Computed values

CuSbSe2 [P-3m1] | HSE06 hybrid DFT | calculated energy gap 0.4 eV; vs measured: CuSbSe2 (Pnma): optical gap 1.04 eV (taken as an indirect gap, at an unstated temperature, by diffuse reflectance, on a powder)
KCu3Te2 [C2/m] | HSE06 hybrid DFT | calculated energy gap 1.4 eV
SrTeO3 [P21/c] | HSE06 hybrid DFT | calculated energy gap 5.0 eV
LiLuGeO4 [Cmcm] | HSE06 hybrid DFT | calculated energy gap 5.0 eV
Mg2TiO4 [I4/mmm] | r2SCAN meta-GGA | calculated energy gap 1.8 eV
KFe7O11 [R-3m] | r²SCAN+U | calculated energy gap 1.5 eV
LaMg3P3 [P-31m] | HSE06 hybrid DFT | calculated energy gap 1.6 eV
K4As2O7Br2 [C2] | HSE06 hybrid DFT | calculated energy gap 3.1 eV
MgFeRu4Sb2 [I41/amd] | r²SCAN+rVV10 | calculated energy gap 0.0 eV
Ba2Pd3O4Cl2 [I4/mmm] | HSE06 hybrid DFT | calculated energy gap 0.3 eV
BaCa2Br6 [P-31m] | HSE06 hybrid DFT | calculated energy gap 6.0 eV
Zr3Be5Zn [P-62m] | DFT (PBEsol) | calculated energy gap 0.0 eV
Rb2CuInBr6 [R-3] | HSE06 hybrid DFT | calculated energy gap 0.7 eV
ThTiSi [P4/nmm] | r²SCAN+rVV10 | calculated energy gap 0.0 eV
NaBeSb [P-6m2] | DD-r²SCANH with spin-orbit coupling | calculated energy gap 0.8 eV
IrSbTe [P213] | HSE06 hybrid DFT | calculated energy gap 1.3 eV